Calculated properties

VW2N3 in R32 / DFT-LDA / density of states within about 0.4 eV of the Fermi energy 0.504 states/eV per atom
CoCuAl₂ in P4/mmm / DFT-LDA / density of states within about 0.2 eV of the Fermi energy 0.528 states/eV per atom / average electron speed at the Fermi level 4.265 10⁵ m/s / maximum local spin moment 0.000 μB
Fe₂SSe in P4mm, 2D form, 4 ML / DFT-LDA (remark: doubtful) / WF 5.06 eV
MoGeSi in Cmmm, (100) surface, 4.6 Å film / GGA-PBE / ⟨dNN⟩ 2.571 Å / separation of the film's two opposite outermost atomic planes 2.869 Å / minimum distance between any two atoms 2.486 Å
SrCu₂Sb₂ in P4/nmm, neutral Cu antisite on the Sb site (Cu_{Sb}) (4-fold site), 30-atom supercell, referenced to the pure elements / rSCAN (remark: doubtful: it includes the strain energy of another functional's geometry) / formation energy 0.42 eV
IrO₂ in P4₂/mnm, neutral interstitial O (Oᵢ), 24-atom simulation cell / GGA-PBEsol / density of states within about 0.4 eV of the Fermi energy 0.454 states/eV per atom
Ga₃PAs₂ in Imm2, (010) facet, 5.9 Å thick layer / r²SCAN / electron affinity (EA) 4.81 eV
Nb2SC MAX phase in P63/mmc, O substituting for C, 1 in 8 / MACE-MPA-0 (machine-learned potential) / substitution energy -1.80 eV
TiAlAs in Fdd2 / r2SCAN+rVV10 / density of states within about 0.2 eV of the Fermi energy 0.323 states/eV per atom
ScCu2GaO4 in P-3m1, (11-20) surface, 6.2 Å film / r²SCAN / ⟨dNN⟩ 1.857 Å / separation of the film's two opposite outermost atomic planes 4.707 Å / minimum distance between any two atoms 1.817 Å
HfZrSi₂O₈ in I-4m2, In dopant on a Si site (In_{Si}) (site 2 of 2), 1/8 substitution / DFT-LDA (remark: doubtful: it includes the strain energy of another functional's geometry) / substitution energy 8.46 eV
GaS in P6₃mc / MACE-MPA-0+D3(BJ) (machine-learned potential) / cell volume per atom 22.1 Å³/atom; vs expt.: GaS (P63/mmc): volume = 21.57 Å³/atom (diffraction)
RhCo in R-3m / r²SCAN / magnetic moment 1.18 μB/atom
HfPtS₄ in P2/m, 2D form, 1L nanosheet / PBE0@PBE / electron affinity (EA) 4.64 eV
GaAl₂PAs₂ in Pm, neutral H at an interstitial site (Hᵢ), 24-atom simulation cell / r2SCAN+D3(BJ) (remark: doubtful) / net magnetic moment of the simulation cell (spin only) 0.417 μB / maximum local spin moment 0.066 μB
Ca₄As₂Se in P-6m2 / DFT-LDA / electron band mass 0.18 m_0
CaZn₂Sb₂ in P-3m1, (11-20) facet, 8.7 Å thick layer / PET-OMat-S (machine-learned potential) / surface formation energy 0.41 J/m²
WMoSi₄ in Cmmm / SevenNet-0 (machine-learned potential) / enthalpy of formation -0.49 eV atom⁻¹
Mg₄CdS₅ in I-4m2 / GGA-PBEsol / bulk modulus B 59 GPa
ZB GaAs, neutral interstitial Ga (Gaᵢ), As-rich limit, 54-atom supercell / GGA-PBEsol (remark: doubtful) / formation energy 2.81 eV
Sn5Si9 in Cm, Bi substituting for Sn (site 3 of 5), 1 in 15 / r²SCAN / density of states within about 0.4 eV of the Fermi energy 0.107 states/eV per atom
HfZrS₂Se₂ in Cm, 2D form, 2 ML / HSE06@PBE (remark: doubtful) / ionization energy 6.13 eV
HgSiN₂ in R3m, Ge dopant on a Si site (Ge_{Si}), 1/7 substitution / PET-OMat-S (machine-learned potential) / substitution energy 1.61 eV
InAlSTe₂, 2D form / GGA-PBE (remark: doubtful) / WF 5.49 eV